Relaxed structures from a DFT study of Ru on Ge's site in GeO2 (P42/mnm)

They can include metastable forms and reference structures, such as a clean host or a free molecule. Learned potentials proposed many of the starting structures, and made any amorphous part.

A periodic cell (Ge31O64Ru, charge -2), relaxed in r2SCAN with forces of up to 0.20 eV/Å left:
96
Lattice="0 8.8233 -5.7402 8.8233 0 -5.7402 -8.8233 0 -5.7402" pbc="T T T"
O 0.899 7.915 -15.648
O -1.364 7.466 -14.337
O 0.853 3.557 -12.922
O -0.862 5.272 -12.912
Ge -2.208 6.617 -12.917
Ge 2.207 6.616 -12.913
O -3.555 7.961 -12.911
O 0.861 7.96 -12.894
O 5.265 7.968 -12.923
O -1.355 3.07 -11.482
Ge -0.005 4.398 -11.482
O 1.349 5.749 -11.482
O -3.068 5.757 -11.482
O 7.403 7.41 -11.482
O -5.757 7.47 -11.481
O -1.352 7.474 -11.481
O 3.074 7.475 -11.482
Ge -4.427 8.82 -11.482
O -0.863 5.271 -10.052
Ge 2.207 6.616 -10.051
Ge 6.613 6.614 -10.051
O -3.554 7.962 -10.052
O 0.863 7.961 -10.069
Ge -2.192 2.193 -10.034
Ge 2.21 2.212 -10.05
O -3.553 3.552 -10.048
O 0.854 3.558 -10.04
O 5.269 3.555 -10.047
O -5.272 5.274 -10.048
O 3.553 5.271 -10.048
Ge -6.633 6.633 -10.033
Ge -2.208 6.616 -10.046
O 5.265 7.969 -10.04
O -0.898 0.912 -9.907
Ge 0 0.001 -8.604
O -3.1 1.369 -8.591
O 1.363 1.359 -8.596
O 5.722 1.371 -8.633
O -5.753 3.073 -8.613
O -1.372 3.104 -8.59
O 3.071 3.073 -8.611
O 7.454 3.101 -8.633
Ge -4.412 4.413 -8.612
Ge 0 4.413 -8.611
Ge 4.411 4.413 -8.611
O -7.453 5.722 -8.59
O 1.369 5.724 -8.633
O -3.072 5.752 -8.613
O 5.752 5.753 -8.611
O -5.724 7.456 -8.59
O -1.361 7.463 -8.627
O 3.101 7.454 -8.633
O 0.907 7.923 -7.317
O -5.266 0.857 -7.183
O -0.863 0.865 -7.154
O 3.554 0.864 -7.171
Ge -6.613 2.211 -7.173
Ge -2.208 2.209 -7.173
Ge 2.207 2.208 -7.177
Ge 6.631 2.193 -7.189
O -3.555 3.553 -7.176
O 0.861 3.554 -7.172
O 5.271 3.553 -7.176
O -5.27 5.272 -7.176
O -0.854 5.269 -7.182
O 3.551 5.274 -7.175
Ge -2.211 6.614 -7.173
Ge 2.191 6.633 -7.19
Ge 0 0.001 -5.741
Ge 4.426 0.005 -5.742
O -3.075 1.349 -5.742
O -7.405 1.417 -5.741
O 1.351 1.351 -5.742
O 5.755 1.354 -5.741
O -5.735 3.091 -5.741
O -1.35 3.077 -5.742
O 3.067 3.068 -5.742
Ge -4.412 4.412 -5.742
Ge 0.004 4.428 -5.742
Ge 4.411 4.412 -5.741
O -3.09 5.733 -5.742
O 1.355 5.756 -5.741
O -5.266 0.856 -4.301
O -0.864 0.864 -4.329
O 3.553 0.864 -4.312
Ge -2.209 2.209 -4.311
Ge 2.207 2.209 -4.306
O 0.861 3.554 -4.312
O -0.855 5.267 -4.3
Ge -4.413 0.001 -2.872
Ge 0 0.001 -2.88
Ge 4.411 0.001 -2.871
O 1.359 1.363 -2.887
Ge 0 4.412 -2.871
O -0.91 0.901 -1.577
Ru 0 0 -0.003

A periodic cell (Ge31O64Ru, atomic moments summing to 1.9 μB), relaxed in r2SCAN with forces of up to 0.29 eV/Å left:
96
Lattice="0 8.8233 -5.7402 8.8233 0 -5.7402 -8.8233 0 -5.7402" pbc="T T T"
O 0.878 7.945 -15.698
O -1.355 7.47 -14.342
O 0.856 3.548 -12.918
O -0.86 5.267 -12.914
Ge -2.207 6.617 -12.912
Ge 2.21 6.614 -12.912
O -3.558 7.964 -12.914
O 0.863 7.96 -12.897
O 5.276 7.967 -12.918
O -1.343 3.054 -11.482
Ge -0.002 4.407 -11.481
O -3.067 5.758 -11.482
O 1.351 5.75 -11.482
O -5.771 7.482 -11.482
O -1.35 7.476 -11.482
O 3.073 7.473 -11.482
Ge -2.207 6.617 -10.051
Ge 2.21 6.614 -10.052
O 0.863 7.96 -10.067
O -0.879 0.88 -9.958
Ge -2.212 2.213 -10.038
Ge 2.22 2.221 -10.032
O 0.856 3.548 -10.045
O -3.555 3.555 -10.049
O 5.267 3.557 -10.047
O -5.269 5.271 -10.049
O -0.86 5.268 -10.049
O 3.555 5.269 -10.048
Ge -6.612 6.612 -10.038
Ge 6.603 6.604 -10.032
O -3.558 7.964 -10.049
O 5.275 7.967 -10.045
Ge -0.001 0.001 -8.571
O -3.079 1.357 -8.602
O 1.354 1.355 -8.602
O 5.745 1.358 -8.622
O -5.753 3.072 -8.621
O -1.357 3.08 -8.601
O 3.07 3.072 -8.603
O 7.466 3.079 -8.622
Ge -4.412 4.413 -8.613
Ge 0 4.413 -8.612
Ge 4.411 4.413 -8.611
O -7.467 5.746 -8.601
O 1.357 5.746 -8.622
O -3.071 5.754 -8.621
O 5.752 5.754 -8.603
O -5.746 7.468 -8.602
O -1.355 7.471 -8.621
O 3.077 7.468 -8.622
O 0.877 7.946 -7.266
O -5.276 0.858 -7.178
O -0.864 0.865 -7.157
O 3.557 0.861 -7.174
Ge -6.604 2.221 -7.192
Ge -2.211 2.212 -7.172
Ge 2.207 2.208 -7.172
Ge 6.611 2.213 -7.184
O -3.557 3.556 -7.175
O 0.859 3.558 -7.174
O 5.268 3.555 -7.175
O -5.268 5.269 -7.176
O -0.857 5.278 -7.178
O 3.554 5.271 -7.174
Ge -2.221 6.604 -7.191
Ge 2.211 6.613 -7.185
Ge -4.417 0 -5.742
Ge -0.001 0.001 -5.742
Ge 4.416 0.002 -5.742
O 1.349 1.35 -5.742
O 5.77 1.343 -5.741
O -7.445 1.38 -5.742
O -3.074 1.352 -5.742
O -5.755 3.07 -5.741
O -1.352 3.075 -5.742
O 3.066 3.067 -5.742
Ge -4.412 4.413 -5.742
Ge 0.001 4.418 -5.742
Ge 4.411 4.412 -5.742
O -3.069 5.755 -5.741
O 1.342 5.771 -5.741
O -1.379 7.446 -5.742
O -5.276 0.858 -4.306
O -0.864 0.865 -4.327
O 3.557 0.861 -4.309
Ge -2.211 2.212 -4.312
Ge 2.207 2.208 -4.311
O 0.859 3.558 -4.309
O -0.858 5.277 -4.306
Ge -4.412 0.001 -2.871
Ge -0.001 0.001 -2.913
Ge 4.411 0.001 -2.871
O 1.354 1.355 -2.881
Ge -0.001 4.412 -2.872
O -0.879 0.88 -1.526
Ru -0.001 0.001 -0.001

A periodic cell (Ge31O64Ru, charge +2), relaxed in r2SCAN with forces of up to 0.17 eV/Å left:
96
Lattice="0 8.8233 -5.7402 8.8233 0 -5.7402 -8.8233 0 -5.7402" pbc="T T T"
O 0.858 7.964 -15.742
O -1.346 7.48 -14.355
O 0.856 3.531 -12.911
O -0.857 5.267 -12.918
Ge -2.205 6.619 -12.905
Ge 2.211 6.613 -12.911
O -3.559 7.967 -12.917
O 0.865 7.959 -12.896
O 5.293 7.968 -12.911
O -1.338 3.046 -11.482
Ge 0 4.417 -11.482
O 1.354 5.748 -11.482
O -3.066 5.758 -11.481
O -5.78 7.487 -11.482
O -1.347 7.478 -11.482
O 3.075 7.47 -11.482
O 0.855 3.53 -10.052
Ge -2.205 6.619 -10.058
Ge 2.211 6.613 -10.053
O 0.865 7.958 -10.067
O 5.292 7.968 -10.052
O -0.861 0.861 -10.003
Ge -2.244 2.244 -10.044
Ge 2.239 2.24 -10.009
O -3.561 3.561 -10.049
O 5.265 3.558 -10.049
O -5.263 5.264 -10.049
O -0.857 5.267 -10.046
O 3.557 5.267 -10.049
Ge -6.581 6.581 -10.043
Ge 6.584 6.585 -10.01
O -3.559 7.967 -10.046
O -3.065 1.35 -8.61
O 1.344 1.345 -8.615
O -5.752 3.073 -8.632
O -1.35 3.066 -8.61
O 3.071 3.074 -8.591
Ge -4.413 4.413 -8.61
Ge -0.001 4.413 -8.611
Ge 4.411 4.413 -8.614
O -7.475 5.76 -8.61
O -3.072 5.753 -8.632
O 1.349 5.759 -8.614
O 5.752 5.753 -8.591
O -5.76 7.476 -8.611
O -1.346 7.48 -8.608
O 3.063 7.476 -8.614
Ge -0.001 0.001 -8.539
O -5.293 0.858 -7.171
O -0.866 0.867 -7.156
O 3.557 0.858 -7.177
Ge -6.585 2.24 -7.214
Ge -2.212 2.213 -7.171
Ge 2.204 2.206 -7.166
Ge 6.579 2.244 -7.18
O -3.558 3.558 -7.175
O 0.856 3.558 -7.177
O 5.262 3.562 -7.174
O -5.267 5.267 -7.174
O -0.856 5.295 -7.171
O 3.561 5.264 -7.174
Ge -2.239 6.586 -7.213
Ge 2.243 6.581 -7.18
O 0.86 7.963 -7.222
Ge -4.408 0.002 -5.742
Ge -0.001 0.001 -5.741
Ge 4.407 0 -5.742
O -7.497 1.327 -5.742
O 1.346 1.347 -5.742
O 5.778 1.338 -5.742
O -3.076 1.355 -5.742
O -5.774 3.051 -5.741
O -1.355 3.078 -5.742
O 3.064 3.067 -5.742
Ge -4.412 4.413 -5.742
Ge -0.002 4.409 -5.742
Ge 4.411 4.412 -5.742
O -3.051 5.774 -5.742
O 1.337 5.779 -5.742
O -1.327 7.499 -5.741
O -5.294 0.857 -4.312
O -0.866 0.867 -4.327
O 3.557 0.858 -4.306
Ge -2.212 2.213 -4.313
Ge 2.204 2.206 -4.317
O 0.855 3.558 -4.306
O -0.857 5.294 -4.312
Ge -4.412 0.001 -2.871
Ge 0 0.001 -2.943
Ge 4.411 0.001 -2.871
O 1.344 1.346 -2.868
O -3.065 1.35 -2.873
O -1.35 3.065 -2.873
Ge -0.001 4.413 -2.871
O -0.86 0.862 -1.481
Ru 0.001 0 -0.004

A periodic cell (Ge31O64Ru, charge -1, atomic moments summing to 1 μB), relaxed in r2SCAN with forces of up to 0.28 eV/Å left:
96
Lattice="0 8.8233 -5.7402 8.8233 0 -5.7402 -8.8233 0 -5.7402" pbc="T T T"
O 0.895 7.928 -15.664
O -1.36 7.466 -14.339
O 0.853 3.553 -12.92
O -0.861 5.27 -12.913
Ge -2.208 6.616 -12.916
Ge 2.208 6.615 -12.912
O -3.556 7.963 -12.913
O 0.862 7.961 -12.896
O 5.271 7.97 -12.92
O -1.35 3.063 -11.482
Ge -0.004 4.403 -11.482
O 1.35 5.75 -11.482
O -3.067 5.758 -11.482
O -5.763 7.475 -11.481
O -1.352 7.474 -11.482
O 3.073 7.474 -11.482
Ge -4.422 8.821 -11.482
O -0.861 5.269 -10.051
Ge 2.208 6.615 -10.051
O -3.556 7.963 -10.05
O 0.862 7.961 -10.068
Ge -2.2 2.2 -10.035
Ge 2.213 2.214 -10.043
O -3.554 3.554 -10.048
O 0.853 3.552 -10.044
O 5.268 3.556 -10.048
O -5.27 5.272 -10.048
O 3.555 5.27 -10.048
Ge -6.625 6.625 -10.034
Ge -2.208 6.616 -10.049
Ge 6.61 6.611 -10.043
O 5.27 7.97 -10.044
O -0.895 0.898 -9.924
Ge -0.001 0.001 -8.591
O -3.093 1.366 -8.594
O 1.359 1.359 -8.599
O 5.73 1.367 -8.629
O -5.754 3.072 -8.616
O -1.367 3.095 -8.594
O 3.07 3.072 -8.608
O 7.457 3.094 -8.629
Ge -4.412 4.413 -8.613
Ge 0 4.413 -8.612
Ge 4.411 4.413 -8.611
O -7.458 5.731 -8.594
O 1.366 5.731 -8.629
O -3.071 5.754 -8.616
O 5.752 5.754 -8.608
O -5.731 7.459 -8.594
O -1.359 7.466 -8.625
O 3.092 7.459 -8.629
O 0.894 7.928 -7.299
O -5.272 0.855 -7.18
O -0.863 0.864 -7.156
O 3.555 0.862 -7.173
Ge -6.61 2.215 -7.181
Ge -2.21 2.21 -7.172
Ge 2.207 2.209 -7.175
Ge 6.624 2.2 -7.188
O -3.556 3.556 -7.175
O 0.86 3.556 -7.173
O 5.269 3.554 -7.175
O -5.268 5.27 -7.175
O -0.854 5.273 -7.18
O 3.553 5.272 -7.175
Ge -2.214 6.61 -7.181
Ge 2.198 6.625 -7.188
Ge 0 0.001 -5.742
Ge 4.421 0.005 -5.742
Ru 8.822 0.002 -5.74
O -7.427 1.397 -5.743
O -3.074 1.352 -5.742
O 1.35 1.351 -5.742
O 5.762 1.35 -5.741
O -5.745 3.081 -5.741
O -1.352 3.075 -5.742
O 3.066 3.068 -5.742
Ge -4.412 4.413 -5.742
Ge 0.003 4.422 -5.742
Ge 4.411 4.413 -5.741
O -3.08 5.745 -5.742
O 1.349 5.763 -5.741
O -1.398 7.428 -5.742
O -5.272 0.855 -4.304
O -0.863 0.864 -4.328
O 3.555 0.862 -4.31
Ge -2.209 2.21 -4.311
Ge 2.207 2.209 -4.309
O 0.86 3.556 -4.31
O -0.854 5.273 -4.304
Ge -4.412 0.001 -2.871
Ge -0.001 0.001 -2.892
Ge 4.411 0.001 -2.871
O 1.358 1.359 -2.884
Ge -0.001 4.413 -2.872
O -0.897 0.897 -1.56

A periodic cell (Ge31O64Ru, charge +1, atomic moments summing to 1 μB), relaxed in r2SCAN with forces of up to 0.24 eV/Å left:
96
Lattice="0 8.8233 -5.7402 8.8233 0 -5.7402 -8.8233 0 -5.7402" pbc="T T T"
O 0.873 7.956 -15.723
O -1.349 7.478 -14.35
O 0.856 3.541 -12.916
O -0.855 5.271 -12.919
Ge -2.204 6.622 -12.909
Ge 2.213 6.616 -12.913
O -3.556 7.97 -12.918
O 0.866 7.962 -12.9
O 5.289 7.972 -12.916
O -1.34 3.055 -11.484
Ge 0.001 4.416 -11.484
O -3.065 5.76 -11.484
O 1.355 5.752 -11.484
O -5.772 7.487 -11.484
O -1.346 7.481 -11.484
O 3.077 7.475 -11.484
O 0.856 3.539 -10.052
O -3.556 3.561 -10.05
O 5.268 3.561 -10.052
O -5.264 5.27 -10.05
O 3.559 5.271 -10.051
Ge -2.204 6.621 -10.058
Ge 2.212 6.617 -10.055
O 0.866 7.963 -10.068
O 5.289 7.972 -10.052
O -0.869 0.876 -9.983
Ge -2.227 2.232 -10.044
Ge 2.23 2.232 -10.021
O -0.855 5.27 -10.049
Ge -6.594 6.6 -10.043
Ge 6.596 6.599 -10.023
O -3.556 7.97 -10.049
Ge 0.002 0.004 -8.56
O -3.07 1.357 -8.608
O 1.352 1.353 -8.609
O -5.751 3.075 -8.628
O -1.352 3.076 -8.607
O 3.072 3.075 -8.599
Ge -4.411 4.415 -8.613
Ge 0.002 4.415 -8.614
Ge 4.413 4.415 -8.615
O -7.468 5.755 -8.607
O -3.069 5.756 -8.628
O 1.355 5.755 -8.62
O 5.755 5.757 -8.599
O -5.749 7.474 -8.607
O -1.349 7.477 -8.619
O 3.073 7.474 -8.62
O -5.285 0.859 -7.176
O -0.863 0.869 -7.16
O 3.559 0.862 -7.178
Ge -6.595 2.232 -7.205
Ge -2.209 2.215 -7.173
Ge 2.208 2.21 -7.17
Ge 6.597 2.232 -7.185
O -3.556 3.561 -7.176
O 0.859 3.561 -7.177
O 5.267 3.561 -7.177
O -5.264 5.271 -7.176
O -0.853 5.292 -7.176
O 3.56 5.27 -7.177
Ge -2.227 6.599 -7.206
Ge 2.23 6.599 -7.184
O 0.872 7.956 -7.244
Ge -4.41 0.004 -5.744
Ge 0.002 0.004 -5.745
Ge 4.414 0.004 -5.744
O -7.477 1.348 -5.744
O 5.775 1.344 -5.744
O -3.073 1.356 -5.744
O 1.35 1.351 -5.743
O -5.766 3.06 -5.743
O -1.351 3.08 -5.745
O 3.067 3.07 -5.743
Ge -4.411 4.415 -5.744
Ge 0.002 4.416 -5.743
Ge 4.413 4.415 -5.743
O -3.054 5.771 -5.744
O 1.342 5.777 -5.744
O -1.342 7.484 -5.744
O -5.286 0.859 -4.311
O -0.863 0.869 -4.329
O 3.559 0.862 -4.309
Ge -2.209 2.215 -4.315
Ge 2.208 2.21 -4.316
O 0.859 3.56 -4.309
O -0.854 5.292 -4.312
Ge -4.41 0.004 -2.873
Ge 0.001 0.005 -2.929
Ge 4.413 0.004 -2.874
O -3.071 1.357 -2.881
O 1.352 1.353 -2.878
O -1.352 3.077 -2.88
Ge 0.002 4.415 -2.874
O -0.87 0.876 -1.508
Ru -0.002 0.005 -0.005

A periodic cell (Ge31O64Ru, charge +1, atomic moments summing to 2.9 μB), relaxed in r2SCAN with forces of up to 0.23 eV/Å left:
96
Lattice="0 8.8233 -5.7402 8.8233 0 -5.7402 -8.8233 0 -5.7402" pbc="T T T"
O 0.87 7.954 -15.74
O -1.344 7.481 -14.355
O 0.859 3.549 -12.917
O -0.858 5.271 -12.917
Ge -2.205 6.62 -12.91
Ge 2.211 6.612 -12.913
O -3.554 7.966 -12.916
O 0.865 7.959 -12.901
O 5.275 7.965 -12.917
O -1.345 3.056 -11.482
Ge 0.002 4.415 -11.482
O -3.066 5.759 -11.482
O 1.351 5.754 -11.482
O -5.769 7.48 -11.482
O -1.346 7.479 -11.482
O 3.07 7.472 -11.482
Ge 4.409 8.822 -11.482
Ge -2.205 6.619 -10.053
Ge 2.211 6.613 -10.051
O 0.864 7.96 -10.062
O -0.871 0.872 -10
Ge -2.238 2.238 -10.042
Ge 2.227 2.229 -10.029
O 0.858 3.549 -10.047
O -3.561 3.561 -10.047
O 5.267 3.557 -10.046
O -5.264 5.264 -10.048
O -0.858 5.271 -10.047
O 3.555 5.269 -10.046
Ge -6.587 6.587 -10.042
Ge 6.595 6.597 -10.029
O -3.554 7.966 -10.047
O 5.275 7.965 -10.046
Ge -0.001 0.001 -8.554
O 1.343 1.345 -8.614
O -3.067 1.352 -8.611
O 5.756 1.352 -8.612
O -5.756 3.069 -8.624
O -1.351 3.067 -8.611
O 3.067 3.069 -8.599
O 7.472 3.067 -8.612
Ge -4.412 4.413 -8.608
Ge -0.001 4.413 -8.612
Ge 4.411 4.413 -8.616
O -7.473 5.758 -8.611
O -3.068 5.756 -8.624
O 1.351 5.758 -8.612
O 5.755 5.757 -8.599
O -5.758 7.474 -8.611
O -1.345 7.481 -8.609
O 3.066 7.473 -8.612
O -5.276 0.86 -7.177
O -0.866 0.866 -7.161
O 3.553 0.859 -7.176
Ge -6.596 2.229 -7.195
Ge -2.212 2.213 -7.173
Ge 2.204 2.206 -7.17
Ge 6.586 2.238 -7.181
O -3.557 3.557 -7.177
O 0.857 3.554 -7.176
O 5.262 3.561 -7.176
O -5.268 5.269 -7.177
O -0.859 5.277 -7.177
O 3.56 5.264 -7.176
Ge -2.228 6.597 -7.195
Ge 2.237 6.587 -7.181
O 0.87 7.953 -7.223
Ge -4.41 0.003 -5.742
Ge -0.001 0.001 -5.742
O 1.345 1.347 -5.742
O 5.768 1.346 -5.742
O -7.449 1.376 -5.742
O -3.071 1.353 -5.742
O -5.757 3.068 -5.742
O -1.353 3.072 -5.742
O 3.065 3.067 -5.742
Ge -4.412 4.413 -5.742
Ge -0.003 4.41 -5.742
Ge 4.411 4.412 -5.741
O -3.068 5.757 -5.742
O 1.344 5.77 -5.742
O -1.376 7.449 -5.741
O -5.276 0.86 -4.307
O -0.865 0.866 -4.323
O 3.553 0.859 -4.307
Ge -2.212 2.213 -4.31
Ge 2.204 2.206 -4.313
O 0.857 3.555 -4.307
O -0.86 5.276 -4.306
Ge -4.412 0.001 -2.871
Ge -0.001 0.001 -2.928
Ge 4.411 0.001 -2.871
O 1.343 1.345 -2.869
Ge -0.001 4.413 -2.871
O -0.872 0.872 -1.483
Ru -0.001 0.001 -0.003

A periodic cell (Ge77O156Ru, atomic moments summing to 1.9 μB), relaxed in r2SCAN:
234
Lattice="0 13.235 2.8701 -13.235 0 2.8701 8.8233 4.4117 11.4803" pbc="T T T"
Ru 0 0 0.001
O -5.268 0.859 1.435
Ge -2.209 2.209 1.443
O -0.859 5.268 1.435
O -0.874 0.874 1.517
O -7.478 1.348 2.869
O -11.859 1.376 2.87
O -3.077 1.356 2.881
O 1.355 1.355 2.878
O -10.163 3.073 2.87
O -5.759 3.064 2.87
O -1.357 3.077 2.881
Ge -8.82 4.415 2.87
Ge -4.412 4.412 2.869
Ge -0.002 4.412 2.873
O -7.475 5.76 2.87
O -3.064 5.759 2.869
O 1.347 5.76 2.87
O -5.76 7.475 2.87
O -1.348 7.478 2.869
Ge -4.415 8.82 2.87
Ge 0 8.827 2.87
O -3.073 10.162 2.87
O -1.376 11.859 2.87
O -9.682 0.86 4.307
Ge -11.013 2.222 4.319
Ge -6.619 2.205 4.305
Ge -2.209 2.208 4.312
Ge 2.207 2.206 4.311
O -12.375 3.553 4.308
O -7.963 3.556 4.305
O -3.556 3.556 4.305
O 0.86 3.556 4.307
O -9.68 5.273 4.305
O -5.272 5.272 4.301
O -0.857 5.275 4.307
Ge -11.03 6.617 4.306
Ge -6.619 6.618 4.304
Ge -2.205 6.619 4.304
Ge 2.205 6.619 4.305
O -7.966 7.965 4.305
O -3.556 7.963 4.305
O 0.858 7.968 4.304
O -9.682 9.681 4.306
O -5.273 9.68 4.305
O -0.86 9.683 4.307
Ge -6.618 11.03 4.306
Ge -2.223 11.014 4.319
O -3.554 12.375 4.308
O 0.874 12.361 4.387
O -10.163 3.072 5.748
O -5.76 3.064 5.738
O -1.349 3.068 5.743
O 3.066 3.065 5.741
Ge -8.819 4.417 5.741
Ge -4.413 4.413 5.734
Ge 0.001 4.413 5.741
O -7.476 5.762 5.738
O -3.064 5.761 5.737
O 1.347 5.762 5.74
O -10.172 7.478 5.74
O -5.762 7.477 5.738
O -1.348 7.479 5.739
O 3.063 7.478 5.74
Ge -8.824 8.824 5.741
Ge -4.417 8.819 5.741
Ge 0.002 8.823 5.743
O -11.896 10.184 5.739
O -7.478 10.172 5.74
O -3.072 10.163 5.748
O -10.184 11.896 5.739
O -5.76 11.888 5.74
O -1.356 11.88 5.748
Ge -8.826 13.235 5.74
Ge -4.413 13.237 5.744
O 1.356 10.158 5.75
Ge 0 13.235 5.784
Ge -6.619 2.205 7.173
Ge -2.206 2.206 7.175
O -7.963 3.556 7.174
O -3.554 3.553 7.166
O 0.861 3.555 7.176
O 5.269 3.553 7.172
O -9.681 5.274 7.174
O -5.272 5.272 7.165
O -0.857 5.272 7.174
O 3.55 5.269 7.173
Ge -6.62 6.619 7.174
Ge -2.205 6.619 7.173
Ge 2.206 6.618 7.175
O -7.966 7.966 7.174
O -3.556 7.963 7.174
O 0.857 7.961 7.178
O -9.682 9.682 7.174
O -5.273 9.682 7.175
O -0.858 9.68 7.178
O 3.555 9.68 7.178
Ge -11.026 11.026 7.182
Ge -6.619 11.03 7.176
Ge -2.206 11.028 7.181
Ge 2.208 11.026 7.181
O -7.968 12.377 7.174
O -3.557 12.376 7.178
O 0.861 12.373 7.203
O -5.275 14.091 7.178
O -0.861 14.096 7.203
O -5.76 3.063 8.604
O -1.344 3.063 8.607
O 3.067 3.064 8.611
Ge -8.823 4.413 8.609
Ge -4.412 4.412 8.592
Ge 0.002 4.412 8.608
Ge 4.412 4.414 8.607
O -7.479 5.762 8.605
O -3.063 5.76 8.603
O 1.35 5.759 8.611
O 5.747 5.768 8.6
O -5.762 7.48 8.605
O -1.347 7.477 8.609
O 3.066 7.475 8.611
Ge -8.825 8.824 8.611
Ge -4.413 8.824 8.608
Ge 0.001 8.823 8.612
Ge 4.413 8.823 8.61
O -7.478 10.172 8.61
O -3.065 10.169 8.612
O 1.35 10.167 8.615
O -10.159 11.879 8.621
O -5.762 11.888 8.61
O -1.349 11.887 8.618
O 3.068 11.885 8.615
Ge -8.823 13.233 8.613
Ge -4.413 13.234 8.612
Ge 0 13.234 8.629
Ge 4.412 13.233 8.612
O -7.479 14.583 8.61
O -3.068 14.583 8.614
O 1.348 14.583 8.617
O -3.551 3.551 10.018
O 0.863 3.555 10.043
O -5.273 5.273 10.017
O -0.855 5.271 10.042
O 3.556 5.27 10.046
Ge -6.62 6.621 10.039
Ge -2.205 6.618 10.039
Ge 2.207 6.617 10.045
Ge 6.614 6.621 10.039
O -7.966 7.967 10.042
O -3.553 7.966 10.042
O 0.861 7.965 10.046
O 5.27 7.964 10.047
O -5.269 9.685 10.043
O -0.856 9.683 10.046
O 3.555 9.68 10.047
Ge -6.618 11.029 10.045
Ge -2.207 11.027 10.048
Ge 2.208 11.027 10.047
O -7.962 12.377 10.048
O -3.555 12.374 10.046
O 5.269 12.373 10.046
O -9.68 14.093 10.048
O -5.272 14.092 10.045
O 3.552 14.091 10.046
Ge 2.207 15.441 10.047
O 0.86 12.374 10.056
O -0.858 14.093 10.055
Ge -4.412 4.412 11.436
Ge 0.001 4.41 11.477
Ge 4.414 4.412 11.481
O -3.056 5.766 11.472
O 1.348 5.758 11.48
O 5.772 5.75 11.481
O -5.768 7.489 11.47
O -1.34 7.483 11.472
O 3.066 7.475 11.481
O 7.485 7.463 11.481
Ge -4.413 8.824 11.478
Ge 0.005 8.827 11.48
Ge 4.412 8.823 11.48
O -7.475 10.169 11.481
O -3.064 10.168 11.481
O 1.35 10.17 11.482
O 5.76 10.169 11.481
O -5.759 11.885 11.481
O -1.348 11.886 11.483
O 3.065 11.885 11.482
Ge -4.413 13.233 11.479
Ge 0.001 13.233 11.486
Ge 4.408 13.23 11.48
O -7.477 14.582 11.479
O -3.063 14.579 11.477
O 1.349 14.582 11.482
O 5.752 14.574 11.472
O -5.285 5.285 12.834
O -0.858 5.272 12.912
Ge -2.189 6.633 12.902
Ge 2.206 6.617 12.915
O -3.552 7.964 12.913
O 0.861 7.967 12.915
O 5.27 7.965 12.914
O -5.27 9.679 12.916
O -0.856 9.684 12.915
O 3.554 9.682 12.915
Ge -6.617 11.028 12.916
Ge -2.207 11.028 12.916
Ge 2.207 11.028 12.916
Ge 6.618 11.029 12.915
O -3.555 12.372 12.913
O 0.86 12.375 12.919
O 5.268 12.374 12.915
O -5.271 14.091 12.913
O -0.856 14.091 12.916
O 3.551 14.091 12.915
O 7.963 14.094 12.912
Ge -6.619 15.44 12.91
Ge -2.203 15.438 12.909
Ge 2.207 15.441 12.916
Ge 6.601 15.425 12.902
O 5.27 16.787 12.913
Ge -4.409 13.234 14.347
O -3.055 14.57 14.339
O -5.767 16.291 14.342
O -1.335 16.29 14.339
Ge -4.412 8.82 14.351
O -3.064 10.169 14.351
O -5.758 11.887 14.35
O -1.348 11.887 14.351
Ge 0 13.235 14.351
O 1.347 14.583 14.351
O 3.066 16.299 14.351
O -3.538 16.773 15.704
O -3.553 12.379 15.786
Ge -2.203 15.437 15.778
O 0.857 16.788 15.786
